Calculated properties

formula  symmetry  system  theory  remark  result  experimental value
Mg4WO5  R-3m  -  r2SCAN+U  the magnetic order is undecided  site magnetic moment (max.) 0.17 μB; magnetisation μ0M 0.00 T; unsigned degree of spin polarisation at EF 0.00 %; magnetic energy difference ΔE = E_other − EFM (lowest-energy other order) -2 meV per magnetic atom  -
Sr5La2Bi2MgAlO9  Cmmm  -  r2SCAN  -  magnetic moment 0.00 μB/atom  -
YRhTe  F-43m  -  r2SCAN+rVV10  -  formation energy from the elements -1.25 eV/atom  -
ScRh3B  Pm-3m  -  r2SCAN  -  magnetic moment 0.00 μB/atom  -
Hf3Se4  P63/m  -  r2SCAN  -  formation energy from the elements -1.38 eV/atom  -
(1 1 1)-oriented MgAuAl surface  P4/nmm  -  r2SCAN  -  specific surface energy 0.78 J m⁻²  -
Ba4SrFeSb2O12  I4/mmm  -  r2SCAN+U  -  site magnetic moment (max.) 3.23 μB; magnetisation μ0M 0.00 T; magnetic energy difference ΔE = E_other − EFM (lowest-energy other order) -1 meV per magnetic atom  -
(0 1 0)-oriented Cs2Bi2V2WO12 surface  C2/c  -  PBEsol  -  specific surface energy 0.27 J m⁻²  -
ScGe3  Cmcm  -  r2SCAN  -  vF (rms) 7.96 10⁵ m/s; intraband plasma frequency for a-axis polarisation 5.90 eV; plasma frequency along the b axis 3.44 eV; c-axis plasma energy ħω_p 6.16 eV  -
GeSiO4  Cmmm  -  a fit to the RPA's screening (on r2SCAN's bands)  -  range-separation parameter 1.56 Å⁻¹  -
calcite-type GaBO3  R-3c  -  the Bethe-Salpeter equation for an X-ray absorption spectrum (on r2SCAN's bands)  -  σ_abs at the first O K-edge XAS peak (BSE) 2.20 Mb  -
(1 0 2)-oriented TlIn3F6 surface  P4/mmm  -  r2SCAN+rVV10  perhaps lowered by a distortion  specific surface energy 0.16 J m⁻²  -
NbVO4  C2/m  -  r2SCAN+U  -  formation energy from the elements -2.83 eV/atom  -
CsCu2VTe4  C2  temperature: 600, bands: hse06, carriers: holes, doping: 19  strained cells' levels (r2SCAN, without spin-orbit coupling)  -  hole deformation potential 0.6 eV  -
Zr2Nb2C3O  R-3m  -  r2SCAN  -  logarithmic average phonon frequency ω_log 24.5 meV; λL (clean limit, r2SCAN) 53 nm; intrinsic coherence length ξ0 from r²SCAN 47 nm; superconducting gap variation over the Fermi surface (r2SCAN) 33 %; λ⟨ω²⟩ (r2SCAN) 964 meV²  -
Sn7SiO4  P-4  -  r2SCAN, with independent particles  -  k (film, λ = 365 nm) 2.33; film n at 365 nm 2.73  -
KNaLi2Mg2Si2S8  Pca21  -  r2SCAN+rVV10  -  G-modulus 16 GPa; Young's modulus (Y) 41 GPa  -
(1 0 -3)-oriented MgBe4S5 surface  P21  -  r2SCAN+rVV10  -  specific surface energy 0.73 J m⁻²  -
Nb5Ni4P4  I4/m  -  r2SCAN+rVV10  -  magnetic moment 0.00 μB/atom  -
Gd3NiSb3  Imm2  -  r2SCAN  -  site magnetic moment (max.) 7.05 μB; magnetisation μ0M 0.00 T; unsigned degree of spin polarisation at EF 0.00 %; magnetic energy difference ΔE = E_other − EFM (lowest-energy other order) -7 meV per magnetic atom  -
BaY2S4  Pnma  -  HSEsol  -  electronic contribution to the dielectric constant 5.40; wavenumber of the lowest optical phonon at the Γ point 51 cm^-1; highest phonon frequency at Γ with the non-analytical term correction 353 cm^-1  -
CuTe  P-3m1  -  r2SCAN+D4  -  cell volume per atom 23.6 Å³ per atom  CuTe (Pmmn): volume 21.37 Å³/atom (diffraction)
Na2Hg7  R-3m  -  r2SCAN  -  magnetic moment 0.00 μB/atom  -
ZrNbN2  R-3m  -  r2SCAN  -  bulk modulus B0 291 GPa  -